Simulation summary

[MACE-MPA-0 (machine-learned potential)] V₂AgGa (P2₁/m): volume = 15 Å³ per atom
[r2SCAN+rVV10] Pb6SeS2Br6 (C2/m): volume = 32 Å³ per atom
[PET-OMat-S (machine-learned potential)] Rh₃Ni (I4/mmm): volume = 13 Å³ per atom
[HISS] MnGa₃ (Fmmm): volume = 17 Å³ per atom
[r2SCAN+D4] CuInS₂ (R3m): volume = 21 Å³ per atom [experiment: CuInS2 (I-42d): volume 21.22 Å³/atom (diffraction)]
[SevenNet-l3i5 (machine-learned potential)] Ba₂LaRuS₅O (I4mm) (remark: not the ground state): volume = 24 Å³ per atom
[MACE-MPA-0 (machine-learned potential)] NiAgCu2 (R3m): volume = 13 Å³ per atom
[DFT-HSE06] Zn2Si2PSb3 (C2): volume = 25 Å³ per atom
[PET-OMat-S (machine-learned potential)] Ba₄Zn₃Al (Pmm2): volume = 36 Å³ per atom
[DFT-r2SCAN] BaCu₂O₂ (I4₁/amd): volume = 16 Å³ per atom [experiment: volume 16.48 Å³/atom (diffraction)]
[DFT-PBEsol] Ba₂GeNAs (P2₁/m): volume = 26 Å³ per atom
[PET-OMat-S (machine-learned potential)] Cr₃Pd₇ (C2/m) (remark: not the ground state): volume = 15 Å³ per atom
[PET-MAD-S 1.6 (machine-learned potential)] SrAu₂SnSe₄ (I222): volume = 28 Å³ per atom
[PET-OMat-S (machine-learned potential)] ordered ZnS₀.₅Se₀.₅ (Pmn2₁): volume = 22 Å³ per atom
[DFT-HSE06] Cs₂MnBr₆ (Fm-3m): volume = 36 Å³ per atom
[EAM (force field)] CoCu₂Al₃ (P3m1) (remark: doubtful: it relaxed to a cell whose proportions differ from the given one's by over 8%): volume = 14 Å³ per atom